Computed values

MACE-MPA-0 (machine-learned potential) predicts that Mn2Li3Au3 (space group Pmmm) (remark: not the ground state) has a lowest optical phonon at the zone centre (negative if imaginary) of 14.22 cm⁻¹.

MS0 predicts that Sc2HfPd (space group P4/mmm) has a formation energy of -0.4 eV per atom.

optPBE-vdW predicts that Nb3GaN (space group Cmcm) (+1.6% biaxial strain in the (001) plane, other dimensions held) has a calculated band gap of 0.0 eV.

r²SCAN gives Mg2LaAu2Ga2 (space group R-3m) a density of states within about 0.2 eV of the Fermi level of 0.656 states/eV per atom.

GGA-PBEsol gives Ga<sub>4</sub>CoRu<sub>3</sub>La<sub>2</sub> (space group P-4m2, No. 115) a bulk modulus of 117 GPa.

DFT-LDA gives Hf5TaSiC3 (space group P3m1) a formation energy of -0.6 eV per atom.

rev-vdW-DF2 predicts that W<sub>2</sub>VS<sub>6</sub> (space group Cm, No. 8) (remark: doubtful: the average over energy may be far from the value at the Fermi level itself, and can even change the other way) has a density of states within about 0.2 eV of the Fermi level of 0.385 states/eV per atom.

r²SCAN predicts that CuAu<sub>3</sub> (space group Pm-3m, No. 221) ((110) biaxial strain, ε<sub>∥</sub> = +2%, ε<sub>⊥</sub> = 0) has a mean distance to the nearest neighbour of 2.838 Å, a shortest distance from Cu to its first shell of neighbours of 2.838 Å and a longest distance from Cu to its first shell of neighbours of 2.895 Å.

HSE predicts that Al<sub>12</sub>Y (space group Fm-3m, No. 225) (remark: doubtful: it includes the strain energy of another functional's geometry) has a formation energy of 0.3 eV per atom.

EAM (force field) predicts that Ag<sub>5</sub>Co (space group P4/mmm, No. 123) has an elastic constant C44 of 52.63 GPa, a Poisson's ratio (Hill average) of 0.351, a longitudinal speed of sound in a polycrystal of 3.978 km/s, a transverse speed of sound in a polycrystal of 1.906 km/s and an elastic Debye temperature of 252.5 K.

DFT-LDA gives Mo<sub>3</sub>NbS<sub>2</sub>Se<sub>6</sub> (space group P3m1, No. 156) a calculated band gap of 0.0 eV.

GGA-PBEsol predicts that beta-V<sub>2</sub>Zn<sub>2</sub>O<sub>7</sub> (space group C2/m, No. 12) (-1.5% biaxial strain parallel to (001)) (remark: doubtful: it relaxed to a cell whose proportions differ from the given one's by over 8%) has a hole mass (harmonic mean over directions) of 2.807 m_e, an energy relative to the unstrained cell of 2.574 meV/atom and a mean in-plane stress, positive in tension of -2.102 GPa.

PET-OMat-S (machine-learned potential) gives Au<sub>3</sub>CuEu<sub>2</sub>Si<sub>4</sub> (space group C222, No. 21) a lowest optical phonon at the zone centre (negative if imaginary) of 55.39 cm⁻¹.

rev-vdW-DF2 gives SnZrSe<sub>2</sub>Te<sub>2</sub> (space group P-3m1, No. 164) ((0001) biaxial strain, ε<sub>∥</sub> = +3%, ε<sub>⊥</sub> = 0) a density of states within about 0.2 eV of the Fermi level of 0.323 states/eV per atom, an energy relative to the unstrained cell of 15.52 meV/atom and a mean in-plane stress, positive in tension of 2.732 GPa.

GGA-PBEsol predicts that CeSi (space group Pnma, No. 62) (uniaxial strain ∥ [010]: -1.6%) has a magnetic moment of 0.2 μB per atom. As measured, unstrained CeSi (orthorhombic FeB-type, Pnma) has a saturation moment per atom of 0.875 μB (single crystal).

GGA-PBEsol gives SrMoF6 (space group Fm-3m) a formation energy of -3.0 eV per atom.

r²SCAN gives Y<sub>2</sub>C electride (space group R-3m, No. 166) ([0001]–[11-20] shear strain: +3.6%) a mean distance to the nearest neighbour of 2.482 Å, a shortest distance from Y to its first shell of neighbours of 2.482 Å and a longest distance from Y to its first shell of neighbours of 2.492 Å.

r²SCAN predicts that Ba<sub>2</sub>N<sub>6</sub>BrCl (space group Pm, No. 6) has a formation energy of -1.1 eV per atom.

rVV10 predicts that C16H22Br6F2As2Sn (space group P-1) has an electron effective mass of 1.59 electron masses.

N12 predicts that Zr<sub>2</sub>WVC<sub>4</sub> (space group R-3m, No. 166) has a volume of 11 Å³ per atom.

HSE06+D3 predicts that C<sub>2</sub>N<sub>2</sub>Te (space group Cmce, No. 64) (pressure: 4.5 GPa) has a calculated smallest direct gap of 3.850 eV and a hole mass (harmonic mean over directions) of 0.892 m_e.

PBEsol+DMFT predicts that BiNi<sub>9</sub>Sb<sub>2</sub>O<sub>3</sub> (space group P-3m1, No. 164) ([0001]–[1-100] shear strain: +3.6%) has a largest lasting moment of a d shell in the paramagnet of 0.366 μB, a largest instantaneous moment of a d shell of 1.043 μB and a mass enhancement of the quasiparticles of 2.556.

r²SCAN predicts that Mo<sub>2</sub>NbTiO<sub>6</sub> (space group R3, No. 146) (remark: doubtful) has a magnetic moment of 0.3 μB per atom.

HSE gives KLa2NbO6 (space group R3) a calculated band gap of 5.4 eV.

TM gives Sn<sub>2</sub>CuAu<sub>2</sub>Ni (space group Immm, No. 71) a formation energy of -0.1 eV per atom.

r²SCAN+SOC predicts that BaAu2 (space group Cmmm) has a calculated band gap of 0.0 eV.

PET-OMat-S (machine-learned potential) predicts that AlInAg<sub>2</sub>Sc<sub>4</sub> (space group R-3m, No. 166) has a bulk modulus of 75 GPa.

r²SCAN predicts that NiMn<sub>4</sub>Ta<sub>5</sub> (space group P4/mmm, No. 123) has a shear modulus (Hill average) of 101.7 GPa, a Young's modulus (Hill average) of 268.2 GPa, an elastic constant C11 of 433.3 GPa, an elastic constant C12 of 140.9 GPa, an elastic constant C13 of 173.6 GPa and an elastic constant C33 of 382.0 GPa.

r²SCAN predicts that AlGa<sub>3</sub>N<sub>3</sub>Sb (space group Pm, No. 6) has a formation energy of -0.4 eV per atom.

r²SCAN+D3(BJ) predicts that Xe (space group Fm-3m) has a volume of 61 Å³ per atom.

r²SCAN+D3(BJ) predicts that β-acetonitrile (C<sub>2</sub>H<sub>3</sub>N) (pressure: 1 GPa) has an electron effective mass of 1.09 electron masses.

GGA-PBEsol gives Ti<sub>10</sub>ON (space group P-1, No. 2) a density of states within about 0.4 eV of the Fermi level of 0.876 states/eV per atom.